First-principles data

MnNiRuSi [#216] by r²SCAN → shear modulus 91.0 GPa, Young's modulus 240 GPa, Poisson ratio 0.32, density 8.21 g/cm³, hydrostatic bulk modulus 220 GPa, universal anisotropy index 0.52
Ti2ReB2 [P4/mbm] by r²SCAN → shear modulus 203 GPa, Young's modulus 485 GPa, Poisson ratio 0.19, density 9.06 g/cm³, hydrostatic bulk modulus 262 GPa, universal anisotropy index 0.05
Y3PdSi3 [C2/m] by r²SCAN → shear modulus 65.7 GPa, Young's modulus 162 GPa, Poisson ratio 0.23, density 5.30 g/cm³, hydrostatic bulk modulus 101 GPa, universal anisotropy index 0.10
C₆H₁₈Cl₂MnN₁₈O₄ [#143] by r²SCAN+rVV10 → shear modulus 5.4 GPa, Young's modulus 15.1 GPa, Poisson ratio 0.39, density 1.94 g/cm³, hydrostatic bulk modulus 22.3 GPa, universal anisotropy index 1.6
Sc₄Co [#87] by r²SCAN → shear modulus 31.6 GPa, Young's modulus 81.3 GPa, Poisson ratio 0.29, density 3.73 g/cm³, hydrostatic bulk modulus 62.7 GPa, universal anisotropy index 2.5
Mg₇Pd₂In₂ [#71] by r²SCAN → shear modulus 26.9 GPa, Young's modulus 70.2 GPa, Poisson ratio 0.30, density 4.61 g/cm³, hydrostatic bulk modulus 58.6 GPa, universal anisotropy index 1.3
AgCuZnGeTe₄ [#82] by r²SCAN+rVV10 → shear modulus 20.3 GPa, Young's modulus 53.9 GPa, Poisson ratio 0.33, density 6.00 g/cm³, hydrostatic bulk modulus 52.8 GPa, universal anisotropy index 0.75
K3HSe2O8 [C2/c] by r²SCAN → shear modulus 13.6 GPa, Young's modulus 34.8 GPa, Poisson ratio 0.28, density 3.11 g/cm³, hydrostatic bulk modulus 25.8 GPa, universal anisotropy index 0.59
Sc [R-3m] by r²SCAN → shear modulus 35.2 GPa, Young's modulus 87.4 GPa, Poisson ratio 0.24, density 2.99 g/cm³, hydrostatic bulk modulus 55.9 GPa, universal anisotropy index 0.29 [measured: Sc (P63/mmc): Poisson's ratio = 0.268 (single crystal, Hill average of measured single-crystal constants), density = 3 g/cm³ (298 K), bulk modulus = 54.6 GPa (298 K); Sc (hexagonal, P63/mmc): shear modulus = 29.1 GPa; Sc (α, P63/mmc): Young's modulus = 74.4 GPa (300 K)]
Pd₃PtAu₂ [#123] by r²SCAN → shear modulus 49.7 GPa, Young's modulus 137 GPa, Poisson ratio 0.38, density 15.9 g/cm³, hydrostatic bulk modulus 186 GPa, universal anisotropy index 0.84
MgV₄O₁₀ [#6] by r²SCAN+U → shear modulus 45.7 GPa, Young's modulus 117 GPa, Poisson ratio 0.28, density 3.66 g/cm³, hydrostatic bulk modulus 75.2 GPa, universal anisotropy index 1.5
Ca₂Pd₃Au [#166] by r²SCAN → shear modulus 41.0 GPa, Young's modulus 109 GPa, Poisson ratio 0.32, density 8.53 g/cm³, hydrostatic bulk modulus 103 GPa, universal anisotropy index 0.44
Y₂TaRh₄Ge₃ [#115] by r²SCAN → shear modulus 41.4 GPa, Young's modulus 114 GPa, Poisson ratio 0.38, density 9.17 g/cm³, hydrostatic bulk modulus 158 GPa, universal anisotropy index 0.54
pyrochlore Hg₂Ni₂SF₆ by r²SCAN+U → shear modulus 29.5 GPa, Young's modulus 80.8 GPa, Poisson ratio 0.37, density 7.14 g/cm³, hydrostatic bulk modulus 104 GPa, universal anisotropy index 0.01
LaPtAlO6 [P312] by r²SCAN → shear modulus 52.6 GPa, Young's modulus 141 GPa, Poisson ratio 0.34, density 6.50 g/cm³, hydrostatic bulk modulus 146 GPa, universal anisotropy index 0.97
MnAlF5 [C2/c] by r²SCAN+U → shear modulus 42.2 GPa, Young's modulus 108 GPa, Poisson ratio 0.28, density 3.50 g/cm³, hydrostatic bulk modulus 76.3 GPa, universal anisotropy index 3.0 [measured: MnAlF5 (Ama2): density = 3.52 g/cm³ (pycnometry)]
Hf₆GaSb₂ [#189] by r²SCAN → shear modulus 66.6 GPa, Young's modulus 170 GPa, Poisson ratio 0.28, density 12.1 g/cm³, hydrostatic bulk modulus 127 GPa, universal anisotropy index 0.16
Sr₂CoPdN [#123] by r²SCAN → shear modulus 36.4 GPa, Young's modulus 93.3 GPa, Poisson ratio 0.28, density 5.75 g/cm³, hydrostatic bulk modulus 68.4 GPa, universal anisotropy index 1.5
(NH₄)₂Nd₂(CO₃)(C₂O₄)₃·2H₂O [#2] by r²SCAN+rVV10 → shear modulus 17.1 GPa, Young's modulus 44.8 GPa, Poisson ratio 0.31, density 2.88 g/cm³, hydrostatic bulk modulus 35.3 GPa, universal anisotropy index 2.9
La2Pd3Zn4Ga [P-4m2] by r²SCAN → shear modulus 14.5 GPa, Young's modulus 41.4 GPa, Poisson ratio 0.43, density 7.93 g/cm³, hydrostatic bulk modulus 90.7 GPa, universal anisotropy index 2.5
MnRhZn6 [Fm-3m] by r²SCAN → shear modulus 52.1 GPa, Young's modulus 137 GPa, Poisson ratio 0.31, density 8.41 g/cm³, hydrostatic bulk modulus 123 GPa, universal anisotropy index 1.0
Hf4As3P [P-3m1] by r²SCAN → shear modulus 79.2 GPa, Young's modulus 200 GPa, Poisson ratio 0.26, density 10.5 g/cm³, hydrostatic bulk modulus 139 GPa, universal anisotropy index 0.84
Sc₄AsSe₂S [#10] by r²SCAN → shear modulus 55.8 GPa, Young's modulus 139 GPa, Poisson ratio 0.25, density 4.67 g/cm³, hydrostatic bulk modulus 91.1 GPa, universal anisotropy index 0.77
Zr₂GaN [#160] by r²SCAN → shear modulus 96.7 GPa, Young's modulus 239 GPa, Poisson ratio 0.24, density 6.84 g/cm³, hydrostatic bulk modulus 152 GPa, universal anisotropy index 0.04